Computed values

| Crystal | Symmetry | System | Method | Remark | Result | lab value |
|---|---|---|---|---|---|---|
| ordered W0.5Mo0.5O3 | #74 | (001) biaxial strain, ε = +1.5% | PET-MAD-S 1.6 (machine-learned potential) | - | atomic volume 14.3 A^3/atom | - |
| BaScIr6Si4 | #191 | under 3 GPa | DFT-PBEsol | - | a 5.552 Å; unit-cell parameter c 7.283 Å; volumetric mass density 12.37 g/cm³; mean nearest-neighbor separation 2.537 Å; shortest bond length from Sc to its first coordination sphere 3.205 Å; distance from scandium to the furthest atom in its first coordination sphere 3.641 Å | - |
| ordered Ge0.5Si0.5O2 | #88 | constrained to the ZrSiO4 lattice | DFT-PBE | - | mean nearest-neighbor separation 1.771 Å; average of the 8 shortest interatomic distances from the Ge site 2.204 Å | - |
| LaSc2AlO6 | #155 | - | MACE-MPA-0 (machine-learned potential) | - | atomic volume 12.7 A^3/atom | - |
| CdZnHf4O10 | Amm2 | - | MACE-MPA-0 (machine-learned potential) | - | B0 135 GPa | - |
| Al3P2As | #44 | - | PET-MAD-S 1.6 (machine-learned potential) | - | Debye temperature from elastic wave velocities 475.4 K | - |
| SiGeN2O | #4 | - | HSE06@PBE | - | computed VBM–CBM gap 5.45 eV | - |
| GeSb2S4 | - | free-standing 2D crystal, strained -0.5% along both in-plane axes | RPBE | doubtful | ionization potential 4.86 eV | - |
| CdZn5S4Se2 | #156 | ε_[1-100] = +0.8%, uniaxial | DFT-PBE | - | atomic volume 22.3 A^3/atom | - |
| ThCo3 | #166 | (0001) biaxial strain, ε = +1% | DFT-PBEsol | - | atomic volume 14.2 A^3/atom | - |
| InAlO3 | R3m | - | DFT-r2SCAN | doubtful | average of the 3 shortest interatomic distances from the In site 2.209 Å | - |
| Mn3FeF8 | #81 | - | DFT-r2SCAN | - | magnetic moment 0.00 μ_B/atom | - |
| MnS2 (manganese disulphide) | #227 | - | DFT-PBEsol | - | spin polarisation near the Fermi level -10.03 %; maximum atom-resolved spin moment 2.725 μ_B | MnS2 (pyrite, Pa-3): ordered moment = 5 μB (for Mn) |
| ordered Ta0.5Nb0.5Ru | #123 | +2.25% biaxial strain in (001), no Poisson relaxation | DFT-PBEsol | doubtful | energy difference ΔE with respect to the unstrained lattice 24.87 meV per atom | - |
| In3P2As | P3m1 | - | DFT-PBE | doubtful | second-order elastic constant C44 24.26 GPa; Poisson's ratio (Voigt–Reuss–Hill average) 0.303; Vickers hardness (empirical model) 3.767 GPa; longitudinal wave speed cL in a polycrystal 4.290 km/s; polycrystalline transverse sound velocity 2.279 km/s; Debye temperature from elastic wave velocities 250.5 K | - |
| ordered Sn0.25Ge0.75S | #6 | - | rev-vdW-DF2 | - | computed VBM–CBM gap 0.95 eV | Sn0.25Ge0.75S (Pnma): band gap = 1.4 eV (nanostructure, diffuse reflectance) |